## NiCa₁₅O₁₆ in Immm
r2SCAN0 results
formation energy: -3.10 eV/atom

## Ir₄Si₃As₂Te₃ in P1
r2SCAN+rVV10 results
bulk modulus: 154 GPa

## NH4Cd2ClF4 in Pnma
r2SCAN+rVV10 results
net magnetic moment: 0.00 μB/atom

## In₂LiKS₄ in I4̄2m
r2SCAN+rVV10 results
density: 3.16 g/cm³
energy above competing phases: 127 meV/atom
cohesive energy: 3.52 eV/atom

## VZn3Ga3 in R-3m
r2SCAN meta-GGA results
theoretical band gap: 0.00 eV

## Ni₃Sb in Pm3̄m
r2SCAN meta-GGA results
formation energy: -0.09 eV/atom
lab value: Ni3Sb (δ, Pmmn): formation enthalpy -75.3 kJ/mol

## SnN₄O₁₂ in P2₁/c
r2SCAN+rVV10 results
theoretical band gap: 4.39 eV

## CoReB in Pnma, isolated W impurity
r2SCAN meta-GGA results
heat of solution of W on Re's site: -0.71 eV
heat of solution of W on Re's site at saturation: -0.24 eV
change of volume by one atom of W on Re's site: 0.9 Å³

## AlCd₂NaO₄ in Pmn2₁
r2SCAN meta-GGA results
net magnetic moment: 0.00 μB/atom

## Ca2MnN3 in C2/c
r2SCAN meta-GGA results
volume: 13.4 Å³/atom

## VGaO₄ in C2/m
r2SCAN meta-GGA results
formation energy: -2.31 eV/atom

## Cr₂Li₄Si₃O₁₀ in C2/c
r2SCAN+U results
theoretical band gap: 2.45 eV

## (011) Ti₅ScN₄ surface in Pmmm
r2SCAN meta-GGA results
work function: 3.66 eV

## Al₃YC₃ in P6₃mc
r2SCAN meta-GGA results
volume: 12.5 Å³/atom

## rock-salt RbF in Fm3̄m
evGW0 results
theoretical band gap: 10.39 eV
lab value: optical gap 9.5 eV (lowest absorption peak)

## Pt3Cu2B in P4332
r2SCAN meta-GGA results
density: 15.53 g/cm³
energy above competing phases: 21 meV/atom
cohesive energy: 5.39 eV/atom
states at Fermi level: 0.44 per eV per atom